First-principles data

AgAlGeS4 (space group I-4) / DFT-r2SCAN / a-axis lattice constant 5.726 Å / c 9.664 Å / density 3.519 g/cm³ / mean nearest-neighbor separation 2.278 Å
PdNi2Sn (space group P4/mmm) / DFT-PBEsol / frequency of the lowest Γ-point optical mode (negative values denote imaginary frequencies) 119.5 1/cm
CO2-III, under 2 GPa pressure / LMBJ / harmonic average of the effective mass of holes over crystal directions 3.443 mₑ
C10H16N4O4 (space group P21/c), under 3 GPa pressure / rVV10 (remark: without LO-TO splitting) / maximum zone-center phonon frequency (no LO-TO splitting) 3144 1/cm
tantalum tungsten titanium carbide (Ta3WTi2C6) (space group P-3m1), [11-20] axis strained uniaxially by -1% / MACE-MPA-0 (machine-learned potential) / E(ε) − E(0) 1.533 meV atom⁻¹ / uniaxial stress σ (positive in tension) -4.588 GPa
lead mercury sulfide (Pb2HgS3) (space group Immm) / LAK (remark: doubtful: it includes the strain energy of another functional's geometry) / ΔEf -0.44 eV/atom
intermetallic CrMoPt6 (space group P-6m2) / DFT-PBEsol / C33 412.5 GPa / C44 65.89 GPa / maximum site-projected spin moment 2.767 Bohr magnetons / Poisson's ratio νH in the Hill approximation 0.349 / longitudinal wave velocity of the polycrystalline aggregate 4.636 km s⁻¹ / aggregate shear-wave velocity VS 2.235 km s⁻¹
RbKCl2F12 (space group R-3), (11-20) in-plane biaxial strain of +1% / DFT-HSE06 / c 14.95 Å / density 2.778 g/cm³ / mean nearest-neighbor separation 1.924 Å / minimum first-shell distance around F 1.767 Å / maximum distance from F to its first-shell neighbors 1.779 Å
intermetallic NpFe2 (space group Fd-3m) / DFT-r2SCAN (remark: doubtful: the run may have ended in a false, metastable or unconverged electronic or spin state) / N(E) within ~0.2 eV of EF 1.207 states/eV per atom / spin polarisation near the Fermi level -62.54 % / maximum site-projected spin moment 2.354 Bohr magnetons; vs lab value: ordered moment = 1.35 μB (polycrystal, for Fe, neutron diffraction)
lanthanum scandium indium oxide (La2Sc2In2O) (space group I4/mmm) / DFT-HSE06 / mean atomic volume 24.9 Å^3/atom
SrCaSSe (space group R3m) / DFT-HSE06 / ΔEf -2.26 eV/atom
intermetallic Fe2Co7Pt3 (space group Cm), (001) in-plane biaxial strain of -1% / DFT-PBEsol / computed band gap 0.00 eV
intermetallic FePtPdNi (space group Pmm2), (100) in-plane biaxial strain of -3.6% / DFT-PBEsol / maximum distance from Ni to its first-shell neighbors 2.676 Å / strain component in the direction normal to (100) 4.203 %
C4O2S4 (space group P21/c), under 1.5 GPa pressure / rVV10 (remark: doubtful) / CBM effective mass 3.60 mₑ
lanthanum manganese iridium phosphide (LaMnIrP2) (space group F222) / PBEsol+DMFT / maximum dynamically screened moment of a d shell in the paramagnetic state 0.358 Bohr magnetons / largest instantaneous d-electron local moment 1.893 Bohr magnetons / quasiparticle mass enhancement 1.220
Mn2GeSe4 (space group I-42m), [001] axis strained uniaxially by -2.4% / DFT-HSE06 / total magnetic moment per atom 0.00 μB per atom
AuAl3In2Se8 (space group P-4), on the lattice of AgAl3In2Se8 / mBJ / energy at which optical absorption first reaches 10 per micrometre 2.965 eV / 589 nm reflectivity 20.80 % / n(589 nm) 2.666 / Im(ñ) at 589 nm 0.159 / n(193 nm) 2.523 / Im(ñ) at 193 nm 1.692
Bi2TeI (space group R-3m), -0.8% biaxial strain in the (0001) plane / rev-vdW-DF2 / E(ε) − E(0) 0.634 meV atom⁻¹ / mean in-plane stress σ∥ (positive = tensile) -0.344 GPa
ferberite (FeWO4) (space group P2/c), +2.25% biaxial strain in the (001) plane, other dimensions held / MACE-MPA-0 (machine-learned potential) / E(ε) − E(0) 10.27 meV atom⁻¹ / mean in-plane stress σ∥ (positive = tensile) 5.807 GPa
Ga6Al2Se5S3 (space group P3m1) / r²SCAN+D3(BJ) / computed band gap 1.34 eV
intermetallic Pt4CoAl5 (space group P4/mmm) / DFT-r2SCAN / B0 197 GPa
magnesium iron boride (MgFe2B2) (space group I4/mmm) / SOGGA11 (remark: doubtful: it includes the strain energy of another functional's geometry) / ΔEf -0.22 eV/atom
Nb2MnCu9 (space group P4/mmm) / DFT-r2SCAN (remark: not the ground state) / total magnetic moment per atom 0.54 μB per atom
lanthanum thallium sulfide (LaTlS2) (space group R-3m) / DFT-HSE06 / mean atomic volume 29.5 Å^3/atom